{"formula": "Nb", "sg": "Fm-3m", "xc": "PBE", "volume [Å³/atom]": 19, "lab value": "Nb (Im-3m): volume 18.07 Å³/atom (diffraction)"}
{"formula": "Mg2YCP", "sg": "P4mm", "xc": "PBEsol", "volume [Å³/atom]": 18}
{"formula": "MoReTe4", "sg": "P-6m2, No. 187", "xc": "rev-vdW-DF2", "volume [Å³/atom]": 26}
{"formula": "TiPtSe4", "sg": "P2/m", "case": "at 2 GPa", "xc": "LDA", "volume [Å³/atom]": 20}
{"formula": "Ga3P2As", "sg": "P3m1", "case": "at 6 GPa", "xc": "PET-MAD-S 1.6 (machine-learned potential)", "volume [Å³/atom]": 20}
{"formula": "Ti2TaNi6Pt3", "sg": "Pmm2", "xc": "PET-OMat-S (machine-learned potential)", "volume [Å³/atom]": 13}
{"formula": "HfZrSi2O8", "sg": "I-4m2, No. 119", "xc": "LDA", "volume [Å³/atom]": 11}
{"formula": "Sc5B2N7", "sg": "R3m, No. 160", "xc": "r2SCAN", "volume [Å³/atom]": 12}
{"formula": "MgSn5O6", "sg": "Cm", "case": "+1.6% uniaxial strain along [010]", "xc": "CHGNet 0.3.0 (machine-learned potential)", "volume [Å³/atom]": 20}
{"formula": "θ-aluminium oxide", "case": "ε_biax = +3% in the (001) plane", "xc": "PET-OMat-S (machine-learned potential)", "volume [Å³/atom]": 10, "lab value": "unstrained Al2O3 (C2/m): volume 9.37 Å³/atom (diffraction)"}
{"formula": "zinc silicon nitride", "sg": "R3m, No. 160", "xc": "r2SCAN", "volume [Å³/atom]": 10}
{"formula": "elemental tin", "sg": "P6_3/mmc, No. 194", "xc": "SevenNet-0 (machine-learned potential)", "volume [Å³/atom]": 37, "lab value": "Sn (I41/amd): volume 27.05 Å³/atom (diffraction)"}
{"formula": "Nb2AlC MAX phase", "sg": "P63/mmc", "case": "-0.75% biaxial strain in the (0001) plane", "xc": "PBE", "volume [Å³/atom]": 15}
{"formula": "Zn2AsI", "sg": "P-6m2, No. 187", "xc": "revPBE", "volume [Å³/atom]": 24}
{"formula": "Zr2GeO3", "sg": "P-6m2, No. 187", "xc": "LDA", "volume [Å³/atom]": 13}
{"formula": "sodium iodide", "sg": "Fm-3m, No. 225", "xc": "PET-OMat-S (machine-learned potential)", "volume [Å³/atom]": 35, "lab value": "volume 33.90 Å³/atom (diffraction)"}